Simulation summary

PBE+D3(BJ) predicts that neutral P on the Al site (next to 1 As and 3 P) in GaAl₅AsP₅ in Pmm2 (24 atoms per supercell) has a largest local spin magnetic moment μ_spin of 0.000 μB.

rev-vdW-DF2 predicts that a sheet of CoCl2 in P-3m1 (3 layers) has a largest local spin magnetic moment μ_spin of 2.482 μB.

PBE gives hexagonal cesium nickel trifluoride in P6₃/mmc a largest local spin magnetic moment μ_spin of 1.643 μB. In experiments on it, the ordered moment is 2.26 μB (for Ni, neutron diffraction).

LDA gives a neutral Zr vacancy in HfZrSe₄ in P3̄m1 (36 atoms per supercell) a largest local spin magnetic moment μ_spin of 0.001 μB.